Computed values

Q: What does HSE06+D3 give for CO<sub>2</sub> (Pbcn, #60)?
A: The mean atomic volume is 15.5 Å3/atom.
Experiment gives CO2 (Pa-3) a volume of 14.82 Å³/atom (150 K, diffraction).

Task: estimate the PBEsol result for TaRh (Pmma).
Answer: mean atomic volume 15.5 Å3/atom

Q: What does PET-OMat-S (machine-learned potential) give for Ti<sub>2</sub>Rh (I4/mmm, #139)?
A: The mean atomic volume is 15.4 Å3/atom.

Task: estimate the r²SCAN result for Ti<sub>2</sub>HfTaC<sub>2</sub>N<sub>2</sub> (C2/m, #12).
Answer: mean atomic volume 10.7 Å3/atom

Task: estimate the r²SCAN+D3(BJ) result for Al<sub>2</sub>TeSe (P3m1, #156).
Answer: mean atomic volume 27.9 Å3/atom

Task: estimate the r²SCAN+rVV10 result for C<sub>16</sub>H<sub>11</sub>ClO (P1, #1) (+2.25% uniaxial strain along [010]).
Answer: mean atomic volume 9.9 Å3/atom
Experiment gives unstrained C16H11ClO (P1) a volume of 10.22 Å³/atom (100 K, diffraction).

Q: What does r²SCAN give for MgIn<sub>2</sub>Se<sub>4</sub> (P-42m, #111)?
A: The mean atomic volume is 28.6 Å3/atom.

Task: estimate the PBEsol result for URe2 (Cmcm).
Answer: mean atomic volume 17.5 Å3/atom
Experiment gives URe2 (Cmcm) a volume of 18.12 Å³/atom (diffraction).

Q: What does r²SCAN+rVV10 give for TiRuPtAl (I-4m2, #119)?
A: The mean atomic volume is 14.2 Å3/atom.

Q: What does r²SCAN give for Ge<sub>2</sub>STe (Pmc2<sub>1</sub>, #26) (remark: doubtful: it relaxed to a cell whose proportions differ from the given one's by over 8%)?
A: The mean atomic volume is 25.7 Å3/atom.

Task: estimate the PBEsol result for La<sub>2</sub>PdMgSb<sub>2</sub>O<sub>2</sub> (P-4m2, #115).
Answer: mean atomic volume 21.1 Å3/atom

Q: What does optPBE-vdW give for MgCdRh8Zn4Sn2 (I4/mmm)?
A: The mean atomic volume is 15.3 Å3/atom.

Q: What does PBEsol give for Pt2Ni3In4 (P3m1)?
A: The mean atomic volume is 17.2 Å3/atom.

Q: What does MACE-MPA-0+D3(BJ) (machine-learned potential) give for Mg<sub>7</sub>MnO<sub>8</sub> (P4/mmm, #123)?
A: The mean atomic volume is 9.7 Å3/atom.

Q: What does r²SCAN give for In<sub>5</sub>PSb<sub>4</sub> (R3m, #160)?
A: The mean atomic volume is 33.2 Å3/atom.

Task: estimate the HSE06 result for ZnS (P63mc) (at 5 GPa).
Answer: mean atomic volume 18.8 Å3/atom
In the lab, ZnS (8-layer polytype, P63mc) at ambient pressure shows a volume of 19.71 Å³/atom (diffraction).